At the HSE06 level, tetragonal InGa2P3 in I-4m2 (at p = 8 GPa) shows a computed band gap Eg of 2.10 eV.
At the TPSSh level, rhombohedral KHBr2 in R-3m (-3.6% strain applied along the [1-100] axis) shows a computed band gap Eg of 5.52 eV.
At the HISS level, trigonal SiS2 in P3221 (at p = 4.5 GPa) shows a computed band gap Eg of 3.70 eV.
According to PBEsol, KLiZnS2 in I-4m2 has a computed band gap Eg of 2.53 eV.
According to HISS+SOC, tetragonal Cd4Zn2Al in I4/mmm (with the lattice vectors of Au4Zn2Al) has a computed band gap Eg of 0.00 eV.
According to HISS, orthorhombic PtTe2 in Pnnm has a computed band gap Eg of 0.00 eV. When PtTe2 (1T monolayer, P-3m1) is measured, the band gap is 0.51 eV (monolayer, film, scanning tunneling spectroscopy).
At the DD-r2SCANH level, open-framework Si (Si24) ((010) biaxial strain, ε∥ = +1%, ε⊥ = 0) shows a computed band gap Eg of 1.09 eV. When unstrained Si (Si24, orthorhombic, Cmcm) is measured, the band gap is 1.3 eV (direct, approximate value).
According to TPSSh, monoclinic PdPt3Ag2S6 in C2/m has a computed band gap Eg of 0.93 eV.
According to vdW-DF3-opt2, BaNiGa2 in R-3m (on the lattice of BaIrGa2) has a computed band gap Eg of 0.00 eV.
At the optB88-vdW level, monoclinic KCuH2 in C2/m (+3% strain applied along the [001] axis) shows a computed band gap Eg of 1.35 eV.
According to r²SCAN, tetragonal AgAl in I41/amd (with the lattice vectors of AgIn) has a computed band gap Eg of 0.00 eV.
At the optB88-vdW level, Au3GaBi2 in I4/mmm (on the lattice of Au3SnBi2) shows a computed band gap Eg of 0.00 eV.
At the LAK level, orthorhombic Si7C in Pmm2 shows a computed band gap Eg of 0.22 eV.
At the PBEsol+DMFT level, Ir4NiSi2 in R-3m (+4.5% biaxial strain in the (0001) plane, other dimensions held) shows a computed band gap Eg of 0.00 eV.
According to HSE06, SrPdAu4 in F-43m has a computed band gap Eg of 0.00 eV.
At the PBEsol level, tetragonal La2NiO2 in I4/mmm shows a computed band gap Eg of 0.00 eV.
According to PBEsol, hexagonal YZrCu2Al2 in P-6m2 (with the lattice vectors of YZrCu2Ga2) has a computed band gap Eg of 0.00 eV.
According to HSE03, Al7P5As2 in R3m has a computed band gap Eg of 1.74 eV.
According to PBEsol, orthorhombic MoRh2 in Immm has a computed band gap Eg of 0.00 eV. Experiment gives MoRh2 (ε, hexagonal, P63/mmc) a band gap of 0 eV (a metal, no gap).
According to HSE06, SrV2O6 in C2/m has a computed band gap Eg of 3.99 eV.
According to RS-DDH, Ag2PbBr4 in C2/m has a computed band gap Eg of 4.07 eV.
According to rSCAN, tetragonal Ba3In2O6 in I4/mmm has a computed band gap Eg of 1.35 eV. As measured, Ba3In2O6 (I4/mmm) has a band gap of 2.8 eV (tetragonal, powder).
According to DD-r2SCANH+SOC, monoclinic In2Al3GaAs4P2 in Cm has a computed band gap Eg of 1.45 eV.
According to QSGW, cubic K2LiAlH6 (at p = 4.5 GPa) has a computed band gap Eg of 6.02 eV.